formula	space group	system	method	result	experiment
Sr2ZrCl8	C2/c	-	r2SCAN+rVV10	calculated direct band gap 3.50 eV	-
hexagonal Pd6In2B	P-62m	-	r2SCAN meta-GGA	net magnetic moment μ 0.00 μB/atom	-
Rb2AgHgF6	I4/mmm	-	r2SCAN meta-GGA	calculated bandgap energy 0.46 eV	-
ScMn2Sn	Fm-3m	-	r2SCAN meta-GGA	mass density 6.44 g cm⁻³; E_coh per atom 3.61 eV per atom; DOS(E_F) 0.539 per eV per atom	-
rhombohedral NaFeF3 (sodium iron trifluoride)	R-3	-	r2SCAN meta-GGA	mass density 3.55 g cm⁻³; signed distance to the hull of all other phases (positive above) 50 meV/atom; E_coh per atom 4.27 eV per atom	-
cubic SrCa3S4	Pm-3m	-	an optimally tuned hybrid (PBE-based)	optimally tuned short-range exact-exchange fraction 35.6 %; quadratic spread of the Wannier function used to tune the functional 2.18 Å²	-
MnPdGe	P-62m	-	DFT (PBE)	volume 15.2 Å³ per atom	volume = 15.17 Å³/atom (diffraction)
monoclinic CsCrF3	C2/c	-	r2SCAN+U+rVV10	enthalpy of formation -2.83 eV per atom	-
monoclinic InSBr (indium sulfide bromide)	P2_1/m	-	G0W0 from r2SCAN	smallest direct quasiparticle gap from G0W0 on top of r2SCAN 3.37 eV; direct QP gap minus fundamental QP gap (G_0W_0 from r2SCAN) 0.08 eV	-
rhombohedral BiAlO3	-	-	r2SCAN meta-GGA	enthalpy of formation -2.26 eV per atom	-
trigonal Te2Se	P3m1	-	r2SCAN+rVV10	volume 30.2 Å³ per atom	-
tetragonal RbKHgS2	P4/nmm	-	HSE06 hybrid DFT	calculated bandgap energy 3.04 eV	-
orthorhombic KGd2CrS5	Cmcm	-	DFT (PBE)	mass density 4.48 g cm⁻³; E_coh per atom 4.59 eV per atom	-
eta-TiNi3	P6_3/mmc	without spin polarization	r2SCAN meta-GGA	mass density 8.17 g cm⁻³; E_coh per atom 5.13 eV per atom; DOS(E_F) 0.17 per eV per atom	-
tetragonal KBa2CuO2Cl3	P4/mmm	double counting: following, kelvin: 600	PBEsol+DMFT at 600 K	proportion of states on the magnetic ions at the poorer edge of the DMFT band gap, defined as 0 if the gap is absent or set by a broad band 81 %	-
Fe2Mo3O8	P63mc	-	r2SCAN+U	volume 11.3 Å³ per atom	volume = 11.20 Å³/atom (diffraction)